MACE-MPA-0 (machine-learned potential) predicts that rhombohedral AlGa2ScO6 [R3, No. 146] has a VRH shear modulus G of 86.70 GPa, a VRH Young's modulus of 225.5 GPa, an elastic tensor component C11 of 343.0 GPa, an elastic tensor component C12 of 156.1 GPa, an elastic tensor component C13 of 107.8 GPa and an elastic tensor component C33 of 282.2 GPa.
PET-MAD-S 1.6 (machine-learned potential) gives rhombohedral VGe2Sb [R3m, No. 160] a VRH shear modulus G of 23.18 GPa, a VRH Young's modulus of 60.93 GPa, an elastic tensor component C11 of 93.34 GPa, an elastic tensor component C12 of 31.17 GPa, an elastic tensor component C13 of 39.56 GPa and an elastic tensor component C33 of 85.23 GPa.
MACE-MPA-0 (machine-learned potential) gives CoPtAl2 [P21] a VRH shear modulus G of 84.27 GPa, a VRH Young's modulus of 217.2 GPa, a Poisson's ratio (Voigt–Reuss–Hill average) of 0.289, a vL (polycrystal) of 5.471 km s⁻¹, an aggregate shear-wave velocity VS of 2.981 km s⁻¹ and an elastic Debye temperature θD of 415.9 K.
DFT (PBEsol) predicts that cubic SnCd4SiO8 [F-43m, No. 216] has a VRH shear modulus G of 38.97 GPa, a VRH Young's modulus of 107.5 GPa, a highest zone-center phonon frequency of the computed cell of 742.4 1/cm, an E_mix (ref. Cd2SnO4 and Cd2SiO4, both Fd-3m) of 15.88 meV atom⁻¹, a Poisson's ratio (Voigt–Reuss–Hill average) of 0.380 and a vL (polycrystal) of 5.488 km s⁻¹.
SevenNet-l3i5 (machine-learned potential) predicts that rhombohedral In5PAs4 [R3m, No. 160] has a VRH shear modulus G of 23.29 GPa, a VRH Young's modulus of 60.45 GPa, an elastic tensor component C11 of 83.19 GPa, an elastic tensor component C12 of 34.54 GPa, an elastic tensor component C13 of 30.89 GPa and an elastic tensor component C33 of 88.94 GPa.
PET-OMAD-S (machine-learned potential) predicts that rhombohedral HfY2B6 [R-3m, No. 166] has a VRH shear modulus G of 170.4 GPa, a VRH Young's modulus of 388.8 GPa, a highest zone-center phonon frequency of the computed cell of 708.9 1/cm, an E_mix (ref. YB2 and HfB2, both P6/mmm) of 16.84 meV atom⁻¹, a Poisson's ratio (Voigt–Reuss–Hill average) of 0.141 and a vL (polycrystal) of 7.616 km s⁻¹.
SevenNet-0 (machine-learned potential) gives rhombohedral WMo3ZrHf [R3m, No. 160] a VRH shear modulus G of 38.09 GPa, a VRH Young's modulus of 107.5 GPa, a highest zone-center phonon frequency of the computed cell of 225.2 1/cm, an E_mix (ref. HfZrW4 and HfZrMo4, both F-43m) of -1.044 meV atom⁻¹, a Poisson's ratio (Voigt–Reuss–Hill average) of 0.410 and a vL (polycrystal) of 4.742 km s⁻¹.
MACE-MPA-0+D3(BJ) (machine-learned potential) predicts that Lu2O3 [R-3c] has a VRH shear modulus G of 81.73 GPa, a VRH Young's modulus of 210.4 GPa, an elastic tensor component C11 of 301.7 GPa, an elastic tensor component C12 of 142.2 GPa, an elastic tensor component C13 of 99.17 GPa and an elastic tensor component C33 of 225.5 GPa. Experiment gives Lu2O3 (Ia-3) a Young's modulus of 178 GPa (ceramic). Experiment gives Lu2O3 (Mn2O3 type, Ia-3) a shear modulus of 69.31 GPa (polycrystal, 293 K, 96% dense, resonance).
MACE-MPA-0+D3(BJ) (machine-learned potential) gives monoclinic yttrium orthoniobate [P21, No. 4] a VRH shear modulus G of 67.95 GPa, a VRH Young's modulus of 174.1 GPa, a Poisson's ratio (Voigt–Reuss–Hill average) of 0.281, a vL (polycrystal) of 6.335 km s⁻¹, an aggregate shear-wave velocity VS of 3.495 km s⁻¹ and an elastic Debye temperature θD of 503.3 K.
MACE-MPA-0+D3(BJ) (machine-learned potential) gives rhombohedral AlIn2ScO6 [R3, No. 146] a VRH shear modulus G of 81.11 GPa, a VRH Young's modulus of 211.0 GPa, an elastic tensor component C11 of 313.7 GPa, an elastic tensor component C12 of 144.8 GPa, an elastic tensor component C13 of 109.1 GPa and an elastic tensor component C33 of 250.9 GPa.
MACE-MPA-0 (machine-learned potential) gives tetragonal PbZrSrBaO6 [P42/mmc, No. 131] a VRH shear modulus G of 68.42 GPa, a VRH Young's modulus of 174.2 GPa, an elastic tensor component C11 of 217.5 GPa, an elastic tensor component C12 of 97.60 GPa, an elastic tensor component C13 of 69.27 GPa and an elastic tensor component C33 of 245.2 GPa.
MACE-MPA-0+D3(BJ) (machine-learned potential) gives rhombohedral Sn2ZnMg3Si2O12 [R3, No. 146] a VRH shear modulus G of 76.45 GPa, a VRH Young's modulus of 198.2 GPa, an elastic tensor component C11 of 327.0 GPa, an elastic tensor component C12 of 133.9 GPa, an elastic tensor component C13 of 75.52 GPa and an elastic tensor component C33 of 257.9 GPa.
PET-OMAD-S (machine-learned potential) gives A15 AuNb3 a VRH shear modulus G of 55.17 GPa, a VRH Young's modulus of 150.0 GPa, an elastic tensor component C11 of 306.8 GPa, an elastic tensor component C12 of 114.0 GPa, an elastic tensor component C44 of 37.30 GPa and a Poisson's ratio (Voigt–Reuss–Hill average) of 0.360.
DFT (PBEsol) gives triclinic Te4Se5 [P1, No. 1] a VRH shear modulus G of 19.43 GPa and a VRH Young's modulus of 48.53 GPa.
MACE-MPA-0 (machine-learned potential) predicts that InAlO3 [R3m] has a VRH shear modulus G of 83.61 GPa, a VRH Young's modulus of 216.9 GPa, an elastic tensor component C11 of 273.8 GPa, an elastic tensor component C12 of 142.8 GPa, an elastic tensor component C13 of 116.7 GPa and an elastic tensor component C33 of 305.5 GPa.
PET-OMat-S+D3(BJ) (machine-learned potential) predicts that orthorhombic ZnCd3SeS3 [Pmm2, No. 25] has a VRH shear modulus G of 18.80 GPa, a VRH Young's modulus of 51.03 GPa and an E_mix (ref. Cd3ZnSe4 and Cd3ZnS4, both Pmm2) of 1.403 meV atom⁻¹.
PBE+D3 predicts that zinc-blende GaP [F-43m] has a VRH shear modulus G of 49.79 GPa, a VRH Young's modulus of 122.5 GPa, an elastic tensor component C11 of 123.0 GPa, an elastic tensor component C12 of 52.08 GPa, an elastic tensor component C44 of 62.50 GPa and a Poisson's ratio (Voigt–Reuss–Hill average) of 0.230. As measured, it has a shear modulus of 55.3 GPa (isotropic average of measured elastic constants), a Young's modulus of 142 GPa, a C11 of 140.5 GPa (quoted from Yogurtcu et al. 1981), a C12 of 62.53 GPa (zincblende, single crystal, 300 K, n-type, 1-8e16 cm-3), a C44 of 70 GPa and a Poisson's ratio of 0.31 (single crystal).
PET-OMat-S (machine-learned potential) gives trigonal AlGa2As2Sb [P3m1, No. 156] a VRH shear modulus G of 33.63 GPa, a VRH Young's modulus of 83.77 GPa, an elastic tensor component C11 of 104.6 GPa, an elastic tensor component C12 of 32.32 GPa, an elastic tensor component C13 of 26.18 GPa and an elastic tensor component C33 of 115.1 GPa.
MACE-MPA-0 (machine-learned potential) predicts that Al2PAs [R3m] has a VRH shear modulus G of 39.02 GPa, a VRH Young's modulus of 102.4 GPa, an elastic tensor component C11 of 152.0 GPa, an elastic tensor component C12 of 64.47 GPa, an elastic tensor component C13 of 55.79 GPa and an elastic tensor component C33 of 162.3 GPa.
PET-OMAD-S (machine-learned potential) gives hexagonal NbSiC2 [P63mc, No. 186] a VRH shear modulus G of 76.50 GPa, a VRH Young's modulus of 202.8 GPa, an elastic tensor component C11 of 327.3 GPa, an elastic tensor component C12 of 116.3 GPa, an elastic tensor component C13 of 118.0 GPa and an elastic tensor component C33 of 392.9 GPa.
PET-OMAD-S (machine-learned potential) predicts that monoclinic Al2GaPAs2 [Cm, No. 8] has a VRH shear modulus G of 37.79 GPa, a VRH Young's modulus of 96.26 GPa, a Poisson's ratio (Voigt–Reuss–Hill average) of 0.274 and an empirical-model Hv of 5.706 GPa.
PET-OMAD-S (machine-learned potential) predicts that monoclinic Ga4AlIn3As8 [Pm, No. 6] has a VRH shear modulus G of 30.10 GPa, a VRH Young's modulus of 77.25 GPa, a highest zone-center phonon frequency of the computed cell of 339.8 1/cm and an E_mix (ref. In3Ga5As8 and In3Al5As8, both Amm2) of 0.248 meV atom⁻¹.
DFT (r2SCAN) gives CdO [Fm-3m] a VRH shear modulus G of 53.28 GPa, a VRH Young's modulus of 142.8 GPa, an elastic tensor component C11 of 222.3 GPa, an elastic tensor component C12 of 112.7 GPa, an elastic tensor component C44 of 52.30 GPa and a Poisson's ratio (Voigt–Reuss–Hill average) of 0.341.
PET-OMat-S (machine-learned potential) predicts that monoclinic AlLiK8P4 [C2/m, No. 12] has a VRH shear modulus G of 6.62 GPa and a VRH Young's modulus of 17.05 GPa.